Computed values

We ran DFT-PBEsol on MgH4O2Br2 [C2/m] (on the lattice of MgH4O2I2) and found that its static relative permittivity is 8.
We ran r2SCAN+D3(BJ) on ScSbO4 [I41/a] and found that its effective mass of electrons is 0.46 m₀.
When GaAlSe3 [#161] is calculated with DFT (LDA), the lowest Γ-point phonon frequency excluding acoustic modes (imaginary reported as negative) is 80.08 cm-1.
We ran WC on Ru2GeSi [#225] and found that its calculated band gap is 0.0 eV. Measurements on RuSi0.5Ge0.5 (alloy, P213) find a band gap of 0.2 eV (electrical transport).
We ran r2SCAN+SOC on Pd2Ge [P4/nmm] and found that its V/N is 15 Å³ per atom.
We ran DD-RSH-CAM on CsKScBiSe4 [P2/m] and found that its calculated band gap is 2.5 eV.
We ran DFT-PBEsol on Rb3Cr3Se2S4 [#1] and found that its V/N is 22 Å³ per atom.
When CaNiPb [#129] is calculated with OFR2, the DOS within ~0.2 eV of EF is 0.770 states/eV per atom.
We ran DFT-r2SCAN on NiAs-type MgSe [#194] and found that its a-axis length is 3.841 Å, its c lattice constant is 6.404 Å, its density is 4.192 g/cc, its average nearest-neighbor distance ⟨dNN⟩ is 2.735 Å, its shortest center-to-vertex distance in the Mg coordination polyhedron is 2.735 Å and its longest center-to-vertex distance in the Mg coordination polyhedron is 2.735 Å. Experiment gives MgSe (rock salt, Fm-3m) a density of 4.21 g/cm³.
We ran DFT-PBEsol on ScGaAl2N4 [P3m1] (remark: without LO-TO splitting) and found that its highest-frequency Γ mode without LO–TO splitting is 760 cm-1.
We ran vdW-DF-C09 on 1T-NbSe2 [P-3m1] (+1.8% shear strain between [11-20] and [0001]) and found that its calculated band gap is 0.0 eV. When unstrained NbSe2 (P63/mmc) is measured, the band gap is 0 eV (a metal, no gap).
When Ba2AuN [R3m] is calculated with DFT-PBEsol (remark: doubtful), the effective mass of electrons is 0.23 m₀.
We ran HSE06+BSE on CsRbCdSnCl6 [#146] and found that its refractive index at 589 nm including excitonic effects is 2.246.
When Cu2SnCl6 [#148] is calculated with TM, the calculated band gap is 1.0 eV.
We ran DFT-PBEsol on ZnPb3Te4 [#160] and found that its effective mass of electrons is 0.54 m₀.
We ran DFT-PBEsol on LiYPtSi [#216] and found that its effective mass of electrons is 0.51 m₀.
We ran r2SCAN+D4 on Na2HOBr [#11] and found that its orientationally averaged electronic relative permittivity εr,∞ is 2.567 and its mean long-wavelength refractive index is 1.602.
We ran B3PW91 on Be3Zn3Se5Te [P3m1] and found that its calculated band gap is 2.2 eV.
We ran SevenNet-0 (machine-learned potential) on MgZrPdAg [#216] and found that its G_VRH is 21.20 GPa, its VRH Young's modulus is 59.75 GPa, its elastic modulus C11 is 123.0 GPa, its elastic modulus C12 is 102.5 GPa, its elastic modulus C44 is 34.43 GPa and its ν_VRH is 0.409.
We ran rVV10 on Ca2CdI5Br [#8] and found that its bulk elastic modulus is 17 GPa.
When PtPb2 [Fm-3m] is calculated with rMS-RPBEl, the heat of formation is -0.2 eV/atom.
We ran MS2 on V3Cu [#65] (on the lattice of V3Pd) and found that its DOS within ~0.2 eV of EF is 1.100 states/eV per atom and its mean magnitude of the group velocity on the Fermi surface is 2.654 10⁵ m/s.
We ran r2SCAN+D3(BJ)-ATM on Hf3TiN3 [#160] and found that its V/N is 13 Å³ per atom.
When Be2MgCdSe4 [#82] is calculated with DFT-HSE06, the calculated smallest direct gap is 3.330 eV.
We ran MGGAC on CaCoS2O8 [#12] and found that its maximum atom-resolved spin moment is 2.793 μ_B.
We ran DFT-PBEsol on CdZn4Te5 [#156] (+2% biaxial strain in the (0001) plane) and found that its elastic strain energy is 6.653 meV atom⁻¹ and its average in-plane stress (σxx + σyy)/2 (tensile > 0) is 1.778 GPa.
When LuPtP [P-6m2] is calculated with r2SCAN+SOC, the V/N is 18 Å³ per atom.
We ran DFT-r2SCAN on MgY2SiN4 [#121] and found that its density is 4.143 g/cc, its average nearest-neighbor distance ⟨dNN⟩ is 1.954 Å, its a-axis length is 5.004 Å, its c lattice constant is 9.164 Å and its average nearest-neighbor distance at the 4-coordinate Y site is 2.234 Å.
We ran HISS on HgZnTe2 [P-4m2] and found that its calculated band gap is 1.2 eV.
We ran DFT-r2SCAN on SrPt2Al [#166] and found that its intrinsic resistivity at 300 K is 13 micro-ohm cm.
We ran DFT-r2SCAN on Cd4BeTe5 [#44] and found that its hole effective mass (harmonic mean over directions) is 0.262 m₀.
We ran DFT-PBEsol on CuSn2 [#225] (on the lattice of IrSn2) (remark: doubtful) and found that its DOS within ~0.2 eV of EF is 0.486 states/eV per atom and its mean magnitude of the group velocity on the Fermi surface is 10.83 10⁵ m/s.